{"compound": "Ba2ZrPbO6", "space_group": "#123", "method": "DFT (PBE)", "formation enthalpy [eV per atom]": -2.47}
{"compound": "pyrite-type PdS2", "method": "DFT (PBE)", "remark": "doubtful: it includes the strain energy of another functional's geometry", "formation enthalpy [eV per atom]": -0.22, "lab value": "PdS2 (Pbca): formation enthalpy -19 kcal/mol"}
{"compound": "Ba2CrO3F", "space_group": "#129", "method": "PBE+U", "formation enthalpy [eV per atom]": -3.05}
{"compound": "CoIrAl2", "space_group": "#123", "method": "DFT (PBE)", "formation enthalpy [eV per atom]": -0.78}
{"compound": "Ir2RhNiAl4", "space_group": "P4mm", "method": "r²SCAN+rVV10", "remark": "doubtful: it includes the strain energy of another functional's geometry", "formation enthalpy [eV per atom]": -0.98}
{"compound": "CdZnH4", "space_group": "Cmmm", "method": "DFT-LDA", "formation enthalpy [eV per atom]": 0.14}
{"compound": "Y2SeTe2", "space_group": "P-6m2", "method": "DFT (PBEsol)", "remark": "doubtful: it includes the strain energy of another functional's geometry", "formation enthalpy [eV per atom]": -1.33}
{"compound": "HfVO4", "space_group": "#115", "method": "LAK", "remark": "doubtful: it includes the strain energy of another functional's geometry", "formation enthalpy [eV per atom]": -3.16}
{"compound": "ordered CdS0.8Se0.2", "space_group": "#71", "method": "DFT-LDA", "formation enthalpy [eV per atom]": -0.56}
{"compound": "Cu3Sn4O12", "space_group": "#204", "method": "SevenNet-l3i5 (machine-learned potential)", "formation enthalpy [eV per atom]": -1.16}
{"compound": "KNbO3", "space_group": "Amm2", "system": "started as Pm", "method": "revPBE", "formation enthalpy [eV per atom]": -2.45, "lab value": "formation enthalpy -1336 kJ/mol, or -2.769 eV/atom (orthorhombic perovskite, powder, 298 K, oxide melt solution calorimetry with thermochemical cycle)"}
{"compound": "Sn3Si2C3", "space_group": "#38", "method": "PET-OMAD-S (machine-learned potential)", "formation enthalpy [eV per atom]": 0.81}
{"compound": "ordered Si0.5Sn0.5", "space_group": "#160", "method": "revTPSS", "remark": "doubtful: it includes the strain energy of another functional's geometry", "formation enthalpy [eV per atom]": 0.18}
{"compound": "MoReS3Te", "space_group": "P3m1", "method": "PBE+D3(BJ)", "formation enthalpy [eV per atom]": -0.47}
{"compound": "LaCuMo2O6", "space_group": "#123", "method": "revPBE", "remark": "doubtful: it includes the strain energy of another functional's geometry", "formation enthalpy [eV per atom]": -1.73}
{"compound": "FeCoNi", "space_group": "#44", "method": "SevenNet-l3i5 (machine-learned potential)", "formation enthalpy [eV per atom]": -0.08}